Calculated properties

formula	symmetry	system	experiment	method	remark	result
yttrium scandium oxide YScO$_{4}$	Cm, monoclinic	-	-	LC-ωPBE	-	median of the optical transition energies 17.06 eV
lithium tantalum oxide Li$_{3}$TaO$_{4}$	I$\bar{4}$3m, cubic	-	Li3TaO4 (C2/c): volume = 9.43 Å³/atom (293 K, diffraction)	r2SCAN meta-GGA	-	volume per atom 9 Å³/atom
Mg-La-Sc compound MgLa$_{5}$Sc$_{2}$	I4mm, tetragonal	In$_{Mg}$, sublattice concentration 1/4	-	r2SCAN meta-GGA	doubtful: the cells may differ in a second way, such as a distortion that only some of them made, so their differences needn't come from the stated change	ΔE$_{sub}$ -0.8 eV
La-Pt-Ga compound La$_{2}$Pt$_{6}$Ga	C2/m, monoclinic	-	-	DFT-LDA	doubtful: it includes the strain energy of another functional's geometry	ΔE$_{f}$ -0.9 eV/atom
Ca-Ag-In compound Ca$_{2}$AgIn$_{5}$	I4/mmm, tetragonal	In$_{Ag}^{0}$, supercell size: 32 atoms	-	DFT-LDA	-	mean density of states in a window of roughly ±0.4 eV centred on E$_{F}$ 0.475 states/eV per atom
Ni-In compound Ni$_{3}$In	P6$_{3}$/mmc, hexagonal	As$_{In}$, sublattice concentration 1/6	-	GGA-PBEsol	-	spin polarization ratio near the Fermi energy -2.84 %; maximum site-projected spin moment 0.033 μ_B
Heusler TiCo2Al	Fm-3m	Re substituting for Ti, 1 in 8	-	GGA-PBEsol	-	mean density of states in a window of roughly ±0.4 eV centred on E$_{F}$ 0.543 states/eV per atom; spin polarization ratio near the Fermi energy 43.70 %; total spin magnetic moment of the cell 10.97 μ_B; maximum site-projected spin moment 0.856 μ_B
Sc-Hf-Mo compound ScHfMo$_{4}$	F$\bar{4}$3m, cubic	-	-	r2SCAN meta-GGA	-	a-axis length 7.556 angstrom
ZrSn$_{3}$S$_{6}$Te$_{2}$	Cm, monoclinic	P$_{S}$ (site 2 of 4), sublattice concentration 1/12	-	r²SCAN+SOC	doubtful: it includes the strain energy of another functional's geometry	ΔE$_{sub}$ 1.4 eV
Fe-Zn compound Fe$_{4}$Zn$_{3}$	-	thin film exposing the (001) face, roughly 10 Å in thickness, corresponding to a {100} face of the cubic parent	-	PBEsol+SOC	-	magnetization M 1.0 μB/atom
Zn4STe3	Cm	-	-	HSE06 hybrid DFT	-	absorption edge at α = 10 μm⁻¹ 3.402 eV; optical reflectivity at a wavelength of 589 nm 24.60 %; refractive index n (λ = 589 nm) 2.963; imaginary refractive index (589 nm) 0.117; refractive index n (λ = 193 nm) 1.948; imaginary refractive index (193 nm) 2.800
Ag-Cu-Co-Sn compound Ag$_{3}$CuCo$_{2}$Sn$_{2}$	R$\bar{3}$m, rhombohedral	Cu$_{Co}^{0}$, 32-atom supercell, elemental reference states	-	r2SCAN meta-GGA	doubtful	E$_{form}$ -0.3 eV
V$_{4}$ZnC$_{2}$S	P$\bar{6}$m2, hexagonal	Zn$_{C}^{0}$, 32-atom supercell, elemental reference states	-	BEEF-vdW	-	E$_{form}$ 4.7 eV
Pd-Au-Bi compound Pd$_{2}$AuBi$_{4}$	R$\bar{3}$m, rhombohedral	(10$\bar{1}$1) surface plane, 3.9-Å-thick slab	-	HISS	doubtful: it includes the strain energy of another functional's geometry	surface energy per unit area 0.3 J m-2
Ga$_{2}$SSe$_{2}$	Cm, monoclinic	H$_{i}^{0}$, 30-atom supercell, elemental reference states	-	MS0	doubtful: it includes the strain energy of another functional's geometry	E$_{form}$ 1.5 eV
CuAuInAlTe4	I-4	-	-	HLE17	-	directionally averaged hole effective mass (harmonic mean) 0.179 m_0